KFeS2 (C2/c): theory against experiment

Density. Measurements give 2.563 g/cm³, 2.56 g/cm³, 2.663 g/cm³ (pore-free reference density) and 2.66 g/cm³ (X-ray density, X-ray diffraction). Calculations give 2.896 g/cm³ with DFT (PBEsol), 2.64 g/cm³ with r2SCAN meta-GGA, 2.74 g/cm³ with r2SCAN+rVV10, 2.36 g/cm³ with DFT (PBE) and 2.5 g/cm³ with HSE06 hybrid DFT.

Band gap. Experiment gives 0.35 eV. Calculations give 1.26 eV with r2SCAN meta-GGA, 2.47 eV with HSE06 hybrid DFT, 1.22 eV with r2SCAN+rVV10, 0.44 eV with DFT (PBE), 2.23 eV with r2SCANh and 0.34 eV with DFT (PBEsol).

Néel temperature. In the lab it is 250 K (single crystal, neutron diffraction). Calculations give 313 K with r2SCAN meta-GGA and 315 K with r2SCAN linear response, Monte Carlo.

Volume. Experiment gives 24.80 Å³/atom (diffraction). Calculations give 24.11 Å³/atom with PET-OMat-S (machine-learned potential), 24.11 Å³/atom with r2SCAN+rVV10, 25.01 Å³/atom with r2SCAN meta-GGA, 22.8 Å³/atom with DFT (PBEsol), 25.09 Å³/atom with DFT (PBE) and 26.4 Å³/atom with HSE06 hybrid DFT.